Compound, Space group, Case, Theory, Remark, Theoretical band gap [eV], measured
R-Nb2O5, C2/m, +3.6% shear strain between [010] and [001], B1WC, -, 3.60, unstrained Nb2O5 (phase not stated): band gap = 3.4 eV (approximate)
rhombohedral CdFCl, R3̄m, -, LDA, -, 2.82, -
orthorhombic Cu₂SnAl₃, Fmm2, -, r2SCAN+SOC, -, 0.00, -
monoclinic Sn₂Pb₂Se₂STe, Cm, "+3% biaxial strain in the (001) plane, other dimensions held", HSE06, -, 0.82, -
BaBeGeO4, Cm, -, PBEsol, -, 4.03, -
rhombohedral AlBAs₂, R3m, at 15 GPa, TASK, -, 0.80, -
B2 MnPd, Pm-3m, +5.4% shear strain between [110] and [001], PBEsol+DMFT, not the ground state, 0.00, "unstrained MnPd (P4/mmm): band gap = 0 eV (metallic, no gap)"
orthorhombic SnGe₉, Imm2, -, HSE06, doubtful, 0.30, "Ge0.9Sn0.1 (alloy, Fd-3m): smallest direct gap = 0.53 eV (film, 59 nm, 82 K, photovoltage spectroscopy)"
tetragonal AlGaCu₂S₄, I4̄, -, rMS-RPBEl, -, 1.44, -
orthorhombic V₂TiSiC₄, Pmm2, -, r2SCAN+rVV10, -, 0.00, -
tetragonal CdCu₂GeSe₄, -, +0.8% uniaxial strain along [100], HSE06, -, 0.85, "unstrained CdCu2GeSe4 (tetragonal stannite, I-42m): band gap = 1.2 eV (single crystal, 300 K, optical absorption)"
Cu2In4SbPSe4, C222, on the lattice of Cu2In4SbPTe4, HSE06, -, 0.15, -
fluorite CeO₂, -, -0.75% uniaxial strain along [001], M05, -, 4.44, unstrained CeO2 (Fm-3m): band gap = 3.2 eV (approximate value)
tetragonal CuPd₃Mn₂, P4/mmm, -, HSEsol, doubtful: it relaxed to a cell whose proportions differ from the given one's by over 8%, 0.00, -
tetragonal Zn₄Cu₂Rh, I4/mmm, on the lattice of RhPt2Zn4, sX-LDA, -, 0.00, -
trigonal Zn₂MgSSe₂, P3m1, on the lattice of MgCd2SSe2, HSE06, -, 1.51, -
β-As₂Te₃, R3̄m, +1.6% biaxial strain in the (0001) plane, HSE06+D3(BJ), -, 0.21, unstrained As2Te3 (C2/m): band gap = 1.0 eV (298 K)
triclinic SnGe₇Si₄, P1, -1.6% biaxial strain in the (001) plane, HSE06, -, 0.83, -
La2AsBr2, C2/m, -, vdW-DF-cx, -, 0.00, -
rhombohedral Sb₄Se₃, R3̄m, -, rMS-RPBEl, -, 0.00, -
TaNi2In, Fm-3m, -, HSE06, -, 0.00, -
orthorhombic NbInO₄, Pnc2, -2.4% biaxial strain in the (001) plane, HSE06, -, 5.02, -
orthorhombic Ga₆Ir₂CeLa, Amm2, "+2% biaxial strain in the (001) plane, other dimensions held", HSE06, -, 0.00, -
trigonal Zr₂S₂SeTe, P3m1, -, HSE06+D3(BJ), -, 0.00, -
orthorhombic SnMgO₃, Cmcm, -, DD-r2SCANH, -, 5.19, "SnMgO3 (phase not stated): optical gap = 3.38 eV (film, direct allowed, spray-deposited from 1:1 Mg:Sn solution, annealed at 500 C, Tauc plot)"
stannite InZn₂CuS₄, -, +1.6% uniaxial strain along [110], SCAN, -, 1.10, -
BaLaRu2Ge2, P4mm, -, HSE06, -, 0.00, -
Pd5GaP, P4/mmm, -, HSE06, -, 0.00, -
monoclinic Au₂CS₃, P2₁/m, -, vdW-DF2, doubtful: it relaxed to a cell whose proportions differ from the given one's by over 8%, 0.65, -
orthorhombic IrRu₃, Pmm2, -, r2SCAN, -, 0.00, -
tetragonal ZnCuZrSc, P4mm, on the lattice of ScZrAuZn, WC, -, 0.00, -
cubic SnAgTa₆, Pm3̄, -, WC, -, 0.00, -